Simulation summary

r2SCAN gives NiSi₉ in R3̄m, #166 a volume of 18 A^3/atom.
rev-vdW-DF2 gives Rb₂CsI₂ in P3̄m1, #164 a volume of 61 A^3/atom.
r2SCAN gives Ga₂MgGeO₆ in P2₁/c, #14 a volume of 11 A^3/atom.
r2SCAN+rVV10 predicts that NbSnO₃ in P2/c, #13 has a volume of 14 A^3/atom.
r2SCAN gives Ba3YInSb4 in C2 a volume of 40 A^3/atom.
r2SCAN gives Ba₂Tl₂GeSe₅ in P2₁, #4 a volume of 35 A^3/atom.
When LaVO3 (Pnma) is measured, the volume is 12.08 Å³/atom (diffraction). r2SCAN+U predicts that LaVO3 in Pnma has a volume of 12 A^3/atom.
r2SCAN+U gives VSr₃O₅ in Pcca, #54 a volume of 14 A^3/atom.
r2SCAN predicts that Pd₁₁CoTi₂HfSc in Amm2, #38 has a volume of 15 A^3/atom.
r2SCAN gives IrCu₂O₅ in P2₁/c, #14 a volume of 10 A^3/atom.
r2SCAN predicts that Mg₄Na in I4/mmm, #139 has a volume of 26 A^3/atom.
r2SCAN predicts that HgTeS₃ in P3₁, #144 has a volume of 27 A^3/atom.